First-principles data

## rock-salt VC (space group Fm-3m)
GGA-PBEsol results
mean atomic volume: 8.7 A^3/atom
experiment: volume = 9.14 Å³/atom (diffraction)

## W3Mo2CrN6 (space group C2/m), +1.2% biaxial strain in the (001) plane
GGA-PBE results
mean atomic volume: 10.1 A^3/atom